Simulation summary

K2HfH6 (P-62m) (+1.5% biaxial strain in the (0001) plane) was studied in N12-SX, where its theoretical smallest direct gap equals 5.330 eV. Cs3Bi2Br9 (P-3m1) (+3% biaxial strain in the (0001) plane) was studied in r²SCAN (remark: without LO-TO splitting), where its highest optical phonon frequency at Γ equals 187 cm^-1. In the lab, unstrained Cs3Bi2Br9 (trigonal (I), P-3m1) shows a highest zone-centre phonon of 192 cm⁻¹ (powder, 300 K, Raman). TaRhGe (F-43m) was studied in RPA@r2SCAN, where its formation energy equals -0.55 eV/atom. Within r²SCAN, Nb7W (I4/mmm) is found to have a V/N of 17.7 Å^3/atom.